Computed values

| compound | symmetry | system | lab value | method | remark | result |
|---|---|---|---|---|---|---|
| Li2HgGeS2Te2 | C2 | - | - | PBEsol | - | effective mass of electrons 0.15 m₀ |
| CHf$_2$Si | P6$_3$/mmc | - | - | r²SCAN | without LO-TO splitting | top zone-centre optical mode 579 cm⁻¹ |
| Sr2PbSiCl2 | C2/c | - | - | HSE06 | - | ΔE$_f$ -1.3 eV/atom |
| ordered Zr$_{0.5}$Ti$_{0.5}$PdCuIn | P$\bar{4}$m2 | - | - | HSE06 | - | DOS within ~0.2 eV of E$_F$ 0.322 states/eV per atom; G$_{VRH}$ 47.43 GPa; modulus of elasticity (Hill average) 127.8 GPa; elastic constant C$_{11}$ 228.8 GPa; elastic constant C$_{12}$ 62.91 GPa; elastic constant C$_{13}$ 124.6 GPa |
| Ca$_4$Po$_3$Te | Pm$\bar{3}$m | - | - | HSE06 | doubtful: it includes the strain energy of another functional's geometry | formation energy referenced to the Fm$\bar{3}$m phases of CaPo and CaTe 4.092 meV/atom |
| C$_3$HfTi$_2$ | P$\bar{3}$m1 | - | - | PBEsol | - | bulk modulus K 200 GPa |
| CaP$_2$Ru$_2$ | I4/mmm | - | - | BEEF-vdW | - | volume 16 Å³/atom |
| AgCu$_5$ | P$\bar{6}$m2 | - | - | vdW-DF-cx | doubtful | DOS within ~0.2 eV of E$_F$ 0.316 states/eV per atom |
| ordered Ga$_{0.5}$Al$_{0.5}$Te$_{0.125}$Se$_{0.875}$ | P3m1 | +2% [11$\bar{2}$0] uniaxial strain | - | PET-MAD-S 1.6+D3(BJ) (machine-learned potential) | without LO-TO splitting | top zone-centre optical mode 439 cm⁻¹ |
| Cu3Au-type InPt$_3$ | - | +0.75% [111] uniaxial strain | - | PBEsol | - | lowest q = 0 optical phonon frequency ν$_{opt}$ (minus sign if imaginary) 100.6 cm⁻¹ |
| yttrium monoaluminate (YAlO$_3$) | R$\bar{3}$c | -1.2% isotropic strain within the (0001) plane | - | PET-MAD-S 1.6 (machine-learned potential) | - | ΔE vs. the undeformed cell 4.705 meV/atom; average of the two in-plane principal stresses (tension taken as positive) -6.183 GPa |
| ordered Mg$_{0.75}$Hg$_{0.25}$Te | Cmmm | - | - | SCAN | - | calculated band-gap energy 0.0 eV |
| ordered CdS$_{0.2}$Se$_{0.8}$ | R3m | - | - | LDA | - | bulk modulus K 58 GPa |
| ordered Ba$_{0.5}$Ca$_{0.5}$IrN | P$\bar{4}$m2 | - | - | r²SCAN | doubtful: two programs disagree under PBEsol | Drude ħω_p (c-axis component) 1.131 eV; out-of-plane (c-axis) ρλ product 189.2 10⁻¹⁶ Ω m² |
| Al$_5$PtTaTi | Pmm2 | - | - | PBEsol+DMFT | - | calculated band-gap energy 0.0 eV |
| Mo$_3$V$_2$ | Fmmm | - | - | PBEsol | - | volume 14 Å³/atom |
| Al$_7$Ru | P4/mmm | - | - | HSE06 | - | lowest q = 0 optical phonon frequency ν$_{opt}$ (minus sign if imaginary) 84.61 cm⁻¹ |
| CN$_4$Nb$_4$W | P$\bar{6}$m2 | - | - | HSE12s+SOC | - | calculated band-gap energy 0.0 eV |
| Mn2CoGe | F-43m | +0.75% uniaxial strain along [001] | - | CHGNet 0.3.0 (machine-learned potential) | without LO-TO splitting | top zone-centre optical mode 151 cm⁻¹ |
| rock-salt calcia | Fm$\bar{3}$m | P = 4 GPa | CaO (Fm-3m) at ambient pressure: volume = 13.92 Å³/atom (298 K, diffraction) | r²SCAN | - | volume 13 Å³/atom |
| ordered Mg$_{0.5}$Cd$_{0.5}$SnP$_2$ | I$\bar{4}$ | - | - | r²SCAN | - | ΔE$_f$ -0.3 eV/atom |
| Cd$_6$MgO$_7$ | Imm2 | - | - | PBEsol | - | G$_{VRH}$ 19.00 GPa; modulus of elasticity (Hill average) 53.78 GPa; highest Γ-point phonon frequency of the simulation cell 521.5 cm⁻¹; polycrystalline Poisson's ratio ν (Hill average) 0.415; longitudinal wave velocity of the polycrystalline aggregate 4.585 km s⁻¹; shear sound speed (polycrystalline) 1.746 km s⁻¹ |
| CrMo$_2$W | F$\bar{4}$3m | ε$_{biax}$ = -2.25% in the (001) plane, all other strains zero | - | LDA | - | lowest q = 0 optical phonon frequency ν$_{opt}$ (minus sign if imaginary) 194.6 cm⁻¹ |
| Pb2SeS | C2/m | - | - | PET-OMAD-S (machine-learned potential) | - | G$_{VRH}$ 23.61 GPa; modulus of elasticity (Hill average) 61.21 GPa; highest Γ-point phonon frequency of the simulation cell 193.8 cm⁻¹; polycrystalline Poisson's ratio ν (Hill average) 0.296; longitudinal wave velocity of the polycrystalline aggregate 3.181 km s⁻¹; shear sound speed (polycrystalline) 1.711 km s⁻¹ |